| Formula | Symmetry | Theory | Remark | Result | expt. |
|---|---|---|---|---|---|
| MoCo$_{3}$ | I4/mmm, tetragonal | LDA | doubtful: it includes the strain energy of another functional's geometry | E$_{form}$ -0.07 eV atom⁻¹ | MoCo3 (P63/mmc): formation enthalpy = -21.2 kJ/mol (298 K, solid-electrolyte emf data) |
| Ga7P3As2Sb2 | R3m | GFN1-xTB (tight binding) | - | V/N 24.7 Å³/atom | - |